Simulation summary

At the r2SCAN+rVV10 level, tetragonal PrMg2Au4 [I4/mmm] shows a volume of 20 Å³/atom.
According to DFT (r2SCAN), tetragonal GdNi2Ge2 [I4/mmm] has a volume of 16 Å³/atom.
According to DFT (r2SCAN), hexagonal Mo2NiOsP2 [P-62m] has a volume of 13 Å³/atom.
At the DFT-PBE level, orthorhombic Cs4RbGdTe4 [I222] shows a volume of 58 Å³/atom.
According to DFT-PBE, orthorhombic Mn3CoNi3Sn [Pmm2] has a volume of 13 Å³/atom.
At the r2SCAN+rVV10 level, rhombohedral Ir3Te4 [R-3m] shows a volume of 23 Å³/atom.
According to optB86b-vdW, Cs3TlPoS [Pmn21] has a volume of 43 Å³/atom.
According to DFT-PBEsol, Na2RaCdSb2 [Pmc21] has a volume of 32 Å³/atom.
According to DFT (r2SCAN), CsAs2F7 [P2/c] has a volume of 19 Å³/atom.
At the DFT (r2SCAN) level, tetragonal Ba3Mn2Ni4As6 [I4mm] shows a volume of 21 Å³/atom.
At the DFT-PBE level, Ge [P6/mmm] shows a volume of 19 Å³/atom. In the lab, Ge (Fd-3m) shows a volume of 22.64 Å³/atom (298 K, diffraction).
At the r2SCAN+rVV10 level, trigonal PbThF6 [P31c] shows a volume of 16 Å³/atom.
According to r2SCAN+D4, monoclinic NbCl4 [C2/m] has a volume of 25 Å³/atom. Experimentally, it has a volume of 24.57 Å³/atom (diffraction).
At the DFT (r2SCAN) level, orthorhombic ZrSnS3 [Pnma] shows a volume of 25 Å³/atom. Measurements on it find a volume of 23.63 Å³/atom (295 K, diffraction).
At the r2SCAN+U+rVV10 level, cubic Rb2CoPdCl6 [Fm-3m] shows a volume of 24 Å³/atom.
At the DFT (r2SCAN) level, monoclinic MnCrO(AsO4) [C2/c] shows a volume of 12 Å³/atom.